Calculated properties

GaRu2Ge (space group Fm-3m, cubic) by r2SCAN+rVV10 → total magnetic moment per atom 0.00 Bohr magnetons per atom
Ca4O2F6 (space group C2/m, monoclinic) by r2SCAN+rVV10 → formation energy -3.77 eV atom⁻¹
MgZnNiO3 (space group P3m1) by HSE06 → calculated direct band gap 4.05 eV
RbPbTiTaS6 (space group P21/m) by HSE06 → calculated direct band gap 1.17 eV
ordered K0.5Na2.5VOS3 (space group P2_1/m, monoclinic) by HSE06 → total magnetic moment per atom 0.00 Bohr magnetons per atom
CdAs2 (space group I4_122, tetragonal) by r2SCAN+rVV10 → calculated VBM–CBM gap 0.62 eV; vs lab value: band gap 1.0 eV (tetragonal)
stishovite (SiO2), temperature: 300 by r2SCAN → lattice thermal conductivity along the most conductive direction at 300 K (BTE, r2SCAN) 119.55 W m⁻¹ K⁻¹, isotope-pure κ_ph at T = 300 K, averaged over directions (BTE, r2SCAN) 85.79 W m⁻¹ K⁻¹, four-phonon (4ph) share of scattering among the phonons responsible for heat transport at 300 K from the Peierls–Boltzmann equation in r2SCAN 2.1 %, mean free path above which phonons carry half of the heat at 300 K (Boltzmann transport, r²SCAN) 49.1 nm, r2SCAN phonon thermal conductivity in the a direction at 300 K from Boltzmann transport theory 66.17 W m⁻¹ K⁻¹, lattice thermal conductivity along the b axis at 300 K (BTE, r2SCAN) 66.17 W m⁻¹ K⁻¹; vs lab value: thermal conductivity 80 W/(m K) (single crystal, 295 K, time-domain thermoreflectance)
AlIrSi6 (space group R-3m, rhombohedral) by r2SCAN → B_0 101 GPa
Y2Sc2Te2Se3S2 (space group P-1) by r2SCANh → calculated direct band gap 0.66 eV, mass density 4.77 g/cm³, decomposition energy (negative if stable) 81 meV atom⁻¹
Hg2WO5 (space group P1) by r2SCAN → average volume per atom 19.2 Å³ per atom
LiY2S3 (space group C2/m) by r2SCAN → optical transmission window width above the lowest-energy plasmon 0.00 eV, hyperbolic window width ΔE 0.00 eV, CIE 1976 a,b chroma 18, L* value 30, CIELAB a* 2, b* -18
VAgO3(010) slab (space group Fmmm, orthorhombic) by r2SCAN → E_surf 0.10 J/m²
CuGaSi2N4 (space group Pc) by r2SCAN+rVV10 → average volume per atom 10.1 Å³ per atom
Ni3Mg2O8 (space group R-3m, rhombohedral) by r2SCAN+U → average volume per atom 10.3 Å³ per atom
ZnTi4B6 (space group Cmmm, orthorhombic) by r2SCAN → mass density 5.02 g/cm³, decomposition energy (negative if stable) 15 meV atom⁻¹, atomisation energy per atom 6.16 eV atom⁻¹, density of states at the Fermi energy 0.21 per eV per atom
SnMgLi (space group F-43m, cubic) by r2SCAN → variation of reflectance R with polarisation at 633 nm 0 points, color coordinate difference a* − b* 69